[r2SCAN] Br2 I4 Na1 Rb2 Rh1 in C2/m, at a pressure of 4 GPa: distance from rubidium to the furthest atom in its first coordination sphere = 3.808 Å, relative volume change = -20.03 %
[PBEsol] La2ZnPdO6 (lanthanum zinc palladium oxide) in R-3: compression modulus = 166 GPa
[HSE06] AgCu intermetallic in Pm-3m, with the lattice vectors of PdCu: N(E) within ~0.2 eV of E_F = 0.227 states/eV per atom
[PBEsol] FeIr3 intermetallic in I4/mmm: theoretical E_gap = 0.00 eV
[HISS] Ba1 O6 S2 Sr1 in R-3: theoretical direct band gap = 6.979 eV, hole effective mass m_h* harmonically averaged over directions = 3.497 mₑ, Hill shear modulus = 15.39 GPa, isotropic Young's modulus in the Voigt–Reuss–Hill (VRH) scheme = 41.85 GPa, C11 = 82.15 GPa, C12 = 39.46 GPa
[LDA] AgSn2Te3 (silver tin telluride) in Immm, +3% uniaxial strain parallel to [010] (remark: without LO-TO splitting): top zone-centre optical mode = 125 cm⁻¹
[LDA] TiNbCu in P4/nmm: N(E) within ~0.2 eV of E_F = 0.911 states/eV per atom
[WC] rutile MgF2, initial symmetry Pnnm: V/N = 11.2 A^3/atom [experiment: volume 10.88 Å³/atom (diffraction)]
[PET-OMat-S (machine-learned potential)] Rh3 Sb1 in Pm-3m: lowest optical-branch frequency at the BZ center (negative for an imaginary mode) = 115.1 cm⁻¹
[HSE06] Pb2Nb2O7 (lead niobium oxide) in Cmc21: heat of formation = -2.20 eV atom⁻¹
[MACE-MPA-0 (machine-learned potential)] Ba3Ca2Bi2O2 (barium calcium bismuth oxide) in P-4m2, with the lattice vectors of Sr3Ca2Bi2O2: lowest optical-branch frequency at the BZ center (negative for an imaginary mode) = -142.2 cm⁻¹
[PBEsol] LaSc2Si3 in P4/mmm: c-axis resistivity scaling figure of merit (ρ_0λ) = 9.169 10⁻¹⁶ Ω m²